crystal  space group  functional  volume per atom [Å³ per atom]  lab value
Cu4SnGeTe6  Cm  r2SCAN  27.8  -
Ge$_{3}$Sn$_{3}$Pb$_{2}$  C2  SevenNet-l3i5 (machine-learned potential)  33.2  -
Mg2Cd3STe4  Imm2  HSE06  32.3  -
Sn$_{2}$PtS$_{6}$  C2/m  r²SCAN+D3(BJ)  21.6  -
SrCa3MgIn3  R3m  PBEsol  28.9  -
TiTaNi$_{2}$Al$_{4}$  Pmm2  HSE12  14.2  -
NaBe$_{2}$Zn$_{2}$P$_{3}$  C2/m  PBEsol  16.3  -
NbMoW$_{2}$  Imm2  r²SCAN+SOC  16.3  -
Mg2Cd2S2TeSe  Pm  PBEsol  26.8  -
Ba$_{2}$Ag$_{2}$Cu$_{2}$Se$_{3}$S  Cm  r2SCAN  23.9  -
Mo$_{2}$AsP  Pmc2$_{1}$  HSE06  15.0  -
ScZnSn  Pnma  r²SCAN+D3(BJ)-ATM  19.9  -
Sc4CNS2  P2/m  PET-OMat-S (machine-learned potential)  14.9  -
SmTl  Pm$\bar{3}$m  SevenNet-l3i5 (machine-learned potential)  28.9  volume = 28.09 Å³/atom (diffraction)
BaSrAg$_{2}$Au$_{2}$Sn$_{2}$Se$_{8}$  P2  HSE06  29.0  -
K2NiF4-type calcium orthosilicate  I4/mmm  r2SCAN  10.6  Ca2SiO4 (P21/c): volume = 12.32 Å³/atom (diffraction)
VB (vanadium monoboride)  P2$_{1}$/m  PET-MAD-S 1.6 (machine-learned potential)  9.0  VB (Cmcm): volume = 9.16 Å³/atom (295 K, diffraction)
CuAl$_{2}$Ru$_{2}$  P4/m  r2SCAN  13.2  -
SbGaO$_{2}$S  P4mm  r2SCAN  15.5  -
K$_{2}$LiRhF$_{6}$  Fm$\bar{3}$m  PBEsol  12.9  -
LaTiPt$_{2}$Zn  I$\bar{4}$m2  PBEsol  19.3  -
YPd2Sn  P63/mmc  r2SCAN  20.1  YPd2Sn (Fm-3m): volume = 18.96 Å³/atom (diffraction)
MgIr$_{2}$Sn$_{2}$  P$\bar{3}$m1  PBEsol  18.6  -
Ca$_{2}$Ag$_{4}$SnGe$_{3}$  Amm2  r2SCAN  21.4  -